With PET-OMat-S+D3(BJ) (machine-learned potential), we obtain for C3Se8 (P-1) (remark: without LO-TO splitting) a highest optical phonon frequency at Γ of 1398 cm^-1. With PET-OMat-S (machine-learned potential), we obtain for FeIn2S4 (I-4) (remark: without LO-TO splitting) a highest optical phonon frequency at Γ of 306 cm^-1. Measurements on FeIn2S4 (alloy, Fd-3m) find a highest zone-centre phonon of 370 cm⁻¹ (Raman scattering). Calculations on BaPdMnGa (R3m) with PBEsol (remark: without LO-TO splitting) yield a highest optical phonon frequency at Γ of 235 cm^-1. With rVV10, we obtain for CCl3F3Si (C2/m) (remark: without LO-TO splitting) a highest optical phonon frequency at Γ of 1129 cm^-1.